DFT results

[r²SCAN] HfCaTeO6 in Pna2_1: formation energy = -2.59 eV/atom
[RPBE] In3Ni in P4_2/mnm, (101) surface plane (remark: on (101), O next to In, H to Ni): barrier to splitting gaseous H2O in RPBE = 0.78 eV, transition-state energy for splitting H2O in RPBE = 0.78 eV, energy of H2O's fragments side by side in RPBE = 0.22 eV
[HSE06] AuY3O6 in P-1: calculated least direct gap = 3.66 eV
[r2SCAN+rVV10] rock salt lanthanum monoxide, (100) surface plane: work function = 2.67 eV
[r2SCAN+rVV10] Mg7O6(OH)F in P-3m1: volume = 9.1 Å³/atom
[r²SCAN] LiGdCu8Sb6F48 in Fm-3m: shear modulus = 13 GPa, Young's modulus = 35 GPa
[r²SCAN] W3VC2 in Pc: volume = 12.0 Å³/atom
[r²SCAN] AgInGeS4 in Pna21: volume = 24.1 Å³/atom
[r²SCAN] SnPbSr2Te4 in R-3m: bulk modulus = 38 GPa
[the study of a defect (r2SCAN, against HSE06's band edges)] BaSi3O7 in P2_1, H_{i}: defect's formation energy in mid-gap, under the growth that favours it = 0.65 eV
[r²SCAN] Ga5Cu2Ca in Immm: volume = 17.0 Å³/atom
[r²SCAN] beryllium aluminium oxide (BeAl2O4) in Pnma: electronic permittivity by r2SCAN = 2.99
[r²SCAN] Na2La2Mn2AlO10 in I4mm: largest atomic moment = 2.13 μB, magnetisation = 0.00 T, size of the spin polarisation at Fermi level = 0.00 %, lead of parallel spins over the best other order = -29 meV per magnetic atom
[r²SCAN] Pd3Ga in P63/mmc: density = 10.99 g/cm³, energy above competing phases = 58 meV/atom, cohesive energy = 4.23 eV/atom, states at Fermi level = 0.69 per eV per atom
[r²SCAN] W2Ta2RbN5 in P-6m2: net magnetic moment = 0.00 μB/atom
[HSE06 with spin-orbit coupling where it matters, averaged at 300 K, over all directions] chalcopyrite cadmium silicon diarsenide: mean hole mass in HSE06 = 0.29 mₑ
[r2SCAN+U+rVV10] copper dinitrate (Cu(NO3)2) in P4_12_12, (001) surface plane: surface energy = 0.15 J/m2
[r²SCAN] Sc6Ni3Zn2 in I4/mmm (remark: the magnetic order is undecided): net magnetic moment = 0.08 μB/atom
[r²SCAN] Pt3DySi2 in C2/m: bulk modulus = 180 GPa
[r2SCAN+U] Ca33Mn4SnO38 in R3 (remark: the magnetic order is undecided): net magnetic moment = 0.00 μB/atom
[r2SCAN+U] Mn2Co4Cu3CsO12 in P-1: volume = 12.2 Å³/atom
[band alignment in G0W0 (on r2SCAN's bands)] BiScSnO6 in P42nm, (110) surface: ionisation energy by G0W0 = 9.00 eV, electron affinity by G0W0 at the most stable face = 6.37 eV
[r2SCAN+rVV10] In4SnBi2Te in I-42m: net magnetic moment = 0.00 μB/atom
[r²SCAN] PtSrGe2Si2O10 in P-42_1c, (102) surface plane (remark: perhaps lowered by a distortion): surface energy = 1.43 J/m2
[r²SCAN] zirconium(IV) oxide (ZrO2) in R-3, (41-50) surface plane: surface energy = 0.98 J/m2; vs measured: ZrO2 (monoclinic, P21/c): mean surface energy = 3.4 J/m² (surface enthalpy, anhydrous surface, averaged over facets, calorimetry on nanoparticles)
[r²SCAN] Ba3NbVO7(O2) in P1: volume = 15.6 Å³/atom
[r²SCAN] Pd6Si2As in P-62m: shear modulus = 39 GPa, Young's modulus = 109 GPa
[r2SCAN+rVV10] Ga2Cu2Te3Se in C2: density = 5.92 g/cm³, energy above competing phases = 12 meV/atom, cohesive energy = 3.42 eV/atom
[r²SCAN] Al in Cm: volume = 17.7 Å³/atom; vs measured: Al (Fm-3m): volume = 16.41 Å³/atom (diffraction)
[r²SCAN] Hf2Sc3N in R-3m (remark: the magnetic order is undecided): largest atomic moment = 0.42 μB, magnetisation = 0.09 T, size of the spin polarisation at Fermi level = 0.00 %, lead of parallel spins over the best other order = 0.0 meV per magnetic atom
[HSE06] InCd2LiSe2S2 in Pmc2_1: calculated band gap = 1.94 eV
[r²SCAN] MgCuLiSe2 in P3m1: volume = 18.0 Å³/atom